Simulation summary

Calculations on orthorhombic WMo2VSe8 in Pmm2 with rev-vdW-DF2 yield a calculated density of 7.202 g/cc, a mean distance to the closest neighbouring atom of 2.520 Å, a lattice parameter a of 3.306 Å, a b-axis length of 12.87 Å, a unit-cell parameter c of 5.737 Å and a mean Se-site bond distance (CN = 3) of 2.527 Å.
With r2SCAN, we obtain for HfPN3 in Amm2 a calculated density of 5.905 g/cc, a mean distance to the closest neighbouring atom of 1.723 Å, a lattice parameter a of 2.963 Å, a b-axis length of 5.475 Å, a unit-cell parameter c of 8.720 Å and a mean Hf-site bond distance (CN = 5) of 2.085 Å.
Calculations on rhombohedral CdSnSTe in R3m with PBE yield a calculated density of 4.999 g/cc, a mean distance to the closest neighbouring atom of 2.714 Å, a lattice parameter a of 4.818 Å, a unit-cell parameter c of 19.37 Å and a mean Sn-site bond distance (CN = 4) of 2.835 Å.
With PBEsol, we obtain for rhombohedral InAu3O2 in R-3m a calculated density of 10.86 g/cc, a mean distance to the closest neighbouring atom of 2.100 Å, a lattice parameter a of 6.211 Å, a unit-cell parameter c of 10.13 Å and a mean Au-site bond distance (CN = 2) of 2.039 Å.
Calculations on tetragonal PdTiGe in P4/nmm with PBE yield a calculated density of 7.729 g/cc, a mean distance to the closest neighbouring atom of 2.613 Å, a lattice parameter a of 3.806 Å, a unit-cell parameter c of 6.731 Å and a mean Ti-site bond distance (CN = 12) of 2.776 Å.
Calculations on tetragonal Hg2STe in P4/mmm (under 3 GPa) with PBEsol yield a calculated density of 10.09 g/cc, a mean distance to the closest neighbouring atom of 2.838 Å and a shortest interatomic distance involving Hg of 2.838 Å.
With r2SCAN, we obtain for rhombohedral Mg6TeSO12 in R-3 a calculated density of 4.029 g/cc, a mean distance to the closest neighbouring atom of 1.854 Å, a lattice parameter a of 8.368 Å, a unit-cell parameter c of 10.14 Å and a mean S-site bond distance (CN = 6) of 1.697 Å.
With r2SCAN, we obtain for rhombohedral Na2SnWO6 in R-3 a calculated density of 6.308 g/cc, a mean distance to the closest neighbouring atom of 2.015 Å, a lattice parameter a of 5.478 Å, a unit-cell parameter c of 13.51 Å and a first-shell ⟨d⟩ at the Na site of 2.475 Å.
With PBEsol, we obtain for orthorhombic TaW3N4 in Pmm2 a calculated density of 16.00 g/cc, a mean distance to the closest neighbouring atom of 2.186 Å, a lattice parameter a of 2.870 Å, a b-axis length of 5.746 Å, a unit-cell parameter c of 4.964 Å and a mean W-site bond distance (CN = 6) of 2.190 Å.
With PBE, we obtain for rock-salt ZrN in Fm-3m ((001) biaxial strain, ε = +1%) a calculated density of 7.084 g/cc, a mean distance to the closest neighbouring atom of 2.289 Å, a d_min(Zr–first shell) of 2.289 Å, a longest Zr bond length in the first coordination shell of 2.321 Å and an out-of-plane strain normal to (001) of -0.391 %. When unstrained ZrN (fcc, Fm-3m) is measured, the density is 7.32 g/cm³.
With r2SCAN, we obtain for BaTaO3 in Pm-3m a calculated density of 8.851 g/cc, a mean distance to the closest neighbouring atom of 2.218 Å, a lattice parameter a of 4.096 Å and a mean Ta-site bond distance (CN = 6) of 2.048 Å.
Calculations on tetragonal MgAl in P4/mmm with r2SCAN yield a calculated density of 2.267 g/cc, a mean distance to the closest neighbouring atom of 2.969 Å, a lattice parameter a of 2.969 Å, a unit-cell parameter c of 4.261 Å and a mean Mg-site bond distance (CN = 12) of 2.984 Å.
Calculations on orthorhombic Li2YTe2F in Cmmm with PBEsol yield a calculated density of 3.992 g/cc, a mean distance to the closest neighbouring atom of 2.601 Å, a lattice parameter a of 7.916 Å, a b-axis length of 9.174 Å, a unit-cell parameter c of 4.319 Å and a mean Li-site bond distance (CN = 8) of 3.150 Å.
Calculations on orthorhombic InAlNAs in Pmm2 with r2SCAN yield a calculated density of 5.253 g/cc, a mean distance to the closest neighbouring atom of 2.144 Å, a lattice parameter a of 3.447 Å, a b-axis length of 3.914 Å, a unit-cell parameter c of 5.407 Å and a mean N-site bond distance (CN = 4) of 2.101 Å.
With PBE, we obtain for monoclinic GeHf2O6 in C2 a calculated density of 4.591 g/cc, a mean distance to the closest neighbouring atom of 1.841 Å, a lattice parameter a of 9.878 Å, a b-axis length of 6.028 Å, a unit-cell parameter c of 6.390 Å and a ∠(a, c) of the conventional cell of 92.20 degrees.
Calculations on rhombohedral TaSTe in R3m with PBE+D3(BJ) yield a calculated density of 8.624 g/cc, a mean distance to the closest neighbouring atom of 2.574 Å, a lattice parameter a of 3.464 Å, a unit-cell parameter c of 18.93 Å and a mean Ta-site bond distance (CN = 6) of 2.629 Å.
With PBE+D3(BJ), we obtain for Ga2TeSe in P-3m1 (P-3m1 order with 10% unlike pairs) a calculated density of 5.274 g/cc and a mean distance to the closest neighbouring atom of 2.517 Å.
Calculations on hexagonal Mn2SeTe in P-6m2 with PBE yield a calculated density of 6.166 g/cc, a mean distance to the closest neighbouring atom of 2.741 Å, a lattice parameter a of 3.931 Å, a unit-cell parameter c of 6.368 Å and a mean Se-site bond distance (CN = 6) of 2.709 Å.
With r2SCAN+D3(BJ), we obtain for trigonal Hf4ZrS2Se8 in P3m1 a calculated density of 6.733 g/cc, a mean distance to the closest neighbouring atom of 2.646 Å, a lattice parameter a of 3.733 Å, a unit-cell parameter c of 30.68 Å and a mean Zr-site bond distance (CN = 6) of 2.678 Å.
With PBEsol, we obtain for cubic Lu2Si2O7 in Fd-3m a calculated density of 7.978 g/cc, a mean distance to the closest neighbouring atom of 1.882 Å, a lattice parameter a of 9.520 Å and a mean Si-site bond distance (CN = 6) of 1.815 Å. Experimentally, Lu2Si2O7 (thortveitite type, monoclinic, C2/m) has a density of 6.23 g/cm³.
Calculations on rhombohedral ScBi2FeO6 in R3 with PBE yield a calculated density of 7.532 g/cc, a mean distance to the closest neighbouring atom of 2.069 Å, a lattice parameter a of 5.709 Å, a unit-cell parameter c of 14.41 Å and a mean Fe-site bond distance (CN = 6) of 2.086 Å.
With PBEsol, we obtain for orthorhombic Mn3NiZn4 in Cmmm a calculated density of 8.066 g/cc, a mean distance to the closest neighbouring atom of 2.555 Å, a lattice parameter a of 6.971 Å, a b-axis length of 7.630 Å, a unit-cell parameter c of 3.755 Å and a mean Ni-site bond distance (CN = 12) of 2.599 Å.
Calculations on rhombohedral PrZnPO in R-3m with PBEsol yield a calculated density of 6.229 g/cc, a mean distance to the closest neighbouring atom of 2.354 Å, a lattice parameter a of 3.914 Å, a unit-cell parameter c of 30.52 Å and a mean Pr-site bond distance (CN = 4) of 2.335 Å. In experiments on it, a = 3.986, c = 31.054 Å.
With PBE, we obtain for rhombohedral LiVO2 in R3m (remark: doubtful) a calculated density of 4.285 g/cc, a mean distance to the closest neighbouring atom of 2.028 Å, a lattice parameter a of 2.780 Å, a unit-cell parameter c of 15.61 Å and a mean V-site bond distance (CN = 6) of 2.013 Å. When LiVO2 (R-3m) is measured, the density is 4.4 g/cm³.